{"formula": "Sn4CdSe2Te3", "sg": "R3m, No. 160", "xc": "MACE-MPA-0 (machine-learned potential)", "lowest optical phonon frequency at Γ (imaginary shown as negative) [cm-1]": 30.05}
{"formula": "NpSi2 (neptunium disilicide)", "sg": "C2/c, No. 15", "case": "biaxial ε_∥ = +4.5%, (001) plane", "xc": "PBEsol+SOC", "calculated bandgap energy [eV]": 0.00}
{"formula": "ZrSnS2Se2", "sg": "C2/m", "xc": "r2SCAN+rVV10", "average distance from the Zr site to its 6 nearest neighbors [Å]": 2.657}
{"formula": "VRuGa", "sg": "P63/mmc", "xc": "PET-OMat-S (machine-learned potential)", "elastic stiffness coefficient c44 [GPa]": 3.44, "polycrystalline Poisson's ratio ν (Hill average)": 0.421}
{"formula": "Hf7Rh6", "sg": "R-3m, No. 166", "xc": "GGA-PBEsol", "near-Fermi-level density of states (DOS, window half-width ≈ 0.4 eV) [states/eV per atom]": 0.794}
{"formula": "Mo2ZnC", "sg": "R3m, No. 160", "xc": "PET-OMAD-S (machine-learned potential)", "mean atomic volume [Å3/atom]": 12.9}
{"formula": "Ag3In2", "sg": "P-3m1", "xc": "r²SCAN", "mean atomic volume [Å3/atom]": 21.1}
{"formula": "chalcopyrite silver aluminum sulfide", "sg": "I-42d, No. 122", "case": "external pressure of 2 GPa", "xc": "vdW-DF-cx", "mean atomic volume [Å3/atom]": 20.7, "measured": "AgAlS2 (I-42d) at ambient pressure: volume = 20.80 Å³/atom (diffraction)"}
{"formula": "SbB3N4", "sg": "Cm, No. 8", "xc": "HSE", "calculated bandgap energy [eV]": 0.00}
{"formula": "LaLiIn5", "sg": "P4/mmm", "xc": "r²SCAN", "volumetric mass density [g/cc]": 6.706, "⟨d_NN⟩ [Å]": 2.989, "a-axis length [Å]": 4.826, "lattice parameter c [Å]": 7.655, "average distance from the Li site to its 8 nearest neighbors [Å]": 2.846}
{"formula": "Na2AgTlF6", "sg": "R3", "xc": "PET-MAD-S 1.6 (machine-learned potential)", "Hill-averaged shear modulus G_H [GPa]": 12.87, "isotropic Young's modulus in the Voigt–Reuss–Hill (VRH) scheme [GPa]": 35.00, "elastic stiffness coefficient c11 [GPa]": 70.11, "elastic stiffness coefficient c12 [GPa]": 43.58, "elastic stiffness coefficient c13 [GPa]": 31.94, "elastic stiffness coefficient c33 [GPa]": 42.06}
{"formula": "Au9Zn2Cu", "sg": "Cmmm, No. 65", "xc": "GGA-PBEsol", "near-Fermi-level density of states (DOS, window half-width ≈ 0.4 eV) [states/eV per atom]": 0.296}
{"formula": "CsRb2IrO4", "sg": "I-4m2", "xc": "HSE", "mean atomic volume [Å3/atom]": 21.5}
{"formula": "In2SnGeO7", "sg": "Cm, No. 8", "xc": "r²SCAN", "electron band mass [m₀]": 0.25}
{"formula": "LiH4PCO3", "sg": "P2_1/c, No. 14", "case": "[010] axis strained uniaxially by +1.2%", "xc": "r2SCANh", "calculated bandgap energy [eV]": 7.34}
{"formula": "Ru2PtMn", "sg": "Pmmm, No. 47", "xc": "GGA-PBEsol", "near-Fermi-level density of states (DOS, window half-width ≈ 0.4 eV) [states/eV per atom]": 1.171, "maximum phonon frequency at Γ (simulation cell) [cm-1]": 247.2, "largest local magnetic moment (spin contribution) [μ_B]": 1.109}
{"formula": "LaPt5As", "sg": "P4/mmm, No. 123", "xc": "r²SCAN", "formation energy per atom [eV/atom]": -0.64}
{"formula": "C7Cl9N", "sg": "Fdd2, No. 43", "xc": "rVV10", "formation energy per atom [eV/atom]": -0.15}
{"formula": "Ru7Ni3", "sg": "P-6m2, No. 187", "xc": "GGA-PBEsol", "near-Fermi-level density of states (DOS, window half-width ≈ 0.2 eV) [states/eV per atom]": 1.079}
{"formula": "GaBN2", "sg": "P3m1", "case": "+2% biaxial strain in the (0001) plane", "xc": "GGA-PBEsol", "(0001) out-of-plane strain [%]": -0.623}
{"formula": "SnZrO3", "sg": "Amm2, No. 38", "case": "+1% (010) biaxial strain, out-of-plane dimension fixed", "xc": "HSE06+BSE", "refractive index at 589 nm including excitonic effects": 2.594}
{"formula": "ordered Mg0.75Zn0.25Se0.5Te0.5", "sg": "Pmm2, No. 25", "xc": "r²SCAN", "calculated smallest direct gap [eV]": 2.136}
{"formula": "TiPt3", "sg": "Pmmn, No. 59", "case": "in the unit cell of TiNi3", "xc": "r²SCAN", "remark": "doubtful: two programs disagree under PBEsol", "n at 589 nm": 4.516, "n at 193 nm": 1.537, "imaginary part of the refractive index at 193 nm": 2.845}
{"formula": "Li2MgY3S6", "sg": "C2/m, No. 12", "xc": "r2SCAN+SOC", "mean atomic volume [Å3/atom]": 19.9}
{"formula": "La5N4As", "sg": "Immm", "xc": "r²SCAN", "formation energy per atom [eV/atom]": -1.49}
{"formula": "K2Au2TiSe4", "sg": "C222", "xc": "HSE06+BSE", "median energy of optical transitions [eV]": 4.561}
{"formula": "Hf3Pd2In3", "sg": "P-62m, No. 189", "xc": "GGA-PBEsol", "mean atomic volume [Å3/atom]": 19.6}
{"formula": "Ge6H14O5", "sg": "C2, No. 5", "case": "external pressure of 3 GPa", "xc": "rVV10", "electron band mass [m₀]": 0.78}
{"formula": "Sr2CdGeN", "sg": "P2_1/m, No. 11", "case": "biaxial ε_∥ = -3%, (001) plane", "xc": "optB88-vdW", "near-Fermi-level density of states (DOS, window half-width ≈ 0.2 eV) [states/eV per atom]": 0.415}
{"formula": "CrO2 (chromium dioxide)", "sg": "R3m, No. 160", "xc": "vdW-DF-cx", "mean atomic volume [Å3/atom]": 9.4, "measured": "CrO2 (P42/mnm): volume = 9.50 Å³/atom (diffraction)"}
{"formula": "ordered W1.5Mo0.5TaAl", "sg": "Pm, No. 6", "xc": "rSCAN", "near-Fermi-level density of states (DOS, window half-width ≈ 0.2 eV) [states/eV per atom]": 0.502}
{"formula": "LaFeSe3", "sg": "Pnma", "case": "no spin", "xc": "r²SCAN", "near-Fermi-level density of states (DOS, window half-width ≈ 0.4 eV) [states/eV per atom]": 1.044, "energy relative to the ferromagnetically initialized state [meV per Fe atom]": 1156}